DFT results

## CuPdAg4 (Pmmm)
PBEsol results
theoretical Eg: 0.00 eV

## TiTaB2 (Amm2)
HSE06 results
theoretical Eg: 0.00 eV

## Ir6FeNb (P-6m2, no. 187)
PBEsol+DMFT results
remark: not the ground state
theoretical Eg: 0.00 eV

## Y2Pt3Si (R-3m), on the lattice of Y2Rh3Si
LDA results
theoretical Eg: 0.00 eV

## C16 Zr2Ni (I4/mcm)
rVV10 results
theoretical Eg: 0.00 eV
experiment: band gap 0 eV (a metal, no gap)

## scandium monosulfide (P-6m2, no. 187), in the ScSe lattice
HSE06 results
theoretical Eg: 0.00 eV
experiment: unstrained ScS (Fm-3m): band gap 0 eV (a metal, no gap)

## Pb3SnF4Br4 (Cm, no. 8)
HSE06 results
theoretical Eg: 3.33 eV

## Hf3TiRh4As4 (P-43m)
EV93 results
theoretical Eg: 1.01 eV

## 2H-CuInO2 (P63/mmc, no. 194)
r²SCAN0 results
theoretical Eg: 2.65 eV

## NbTiVSi6 (Fmm2)
HSE06 results
theoretical Eg: 0.00 eV

## CrW2Se4Te2 (P3m1, no. 156), -3.6% [0001] uniaxial strain
rVV10 results
remark: not the ground state; doubtful
theoretical Eg: 0.57 eV

## TaNb2Ru (F-43m), on the lattice of TaV2Ru
HSEsol results
theoretical Eg: 0.00 eV

## AlGaIn4N6 (P3m1, no. 156)
HSE06 results
theoretical Eg: 1.32 eV

## AuScS2 (R-3m)
HSE06 results
theoretical Eg: 2.22 eV

## RbAcSe2 (P63/mmc)
DD-r²SCANH results
theoretical Eg: 4.19 eV

## TlZnAs3O6 (R3, no. 146)
HSE03 results
theoretical Eg: 3.66 eV

## scandium(III) sulfide (P21/m, no. 11)
DD-r²SCANH results
theoretical Eg: 2.69 eV
experiment: Sc2S3 (Fddd): band gap 2.8 eV

## MoSTe (F-43m, no. 216)
HSE12 results
theoretical Eg: 0.00 eV

## VNa3S2Se2 (Fmm2, no. 42)
r²SCANh results
theoretical Eg: 1.64 eV

## NaCs3Se (Pm-3m, no. 221)
r2SCAN results
theoretical Eg: 0.52 eV

## AlAu2Ce (Fm-3m, no. 225)
WC results
theoretical Eg: 0.00 eV

## MgH4O2BrCl (Cm, no. 8)
HSE06 results
theoretical Eg: 5.63 eV

## CdBe3Se4 (P-43m, no. 215)
GW (G₀W₀@r²SCAN) results
theoretical Eg: 3.93 eV

## rubidium hexabromotitanate(IV) (Fm-3m, no. 225)
MS1 results
theoretical Eg: 2.03 eV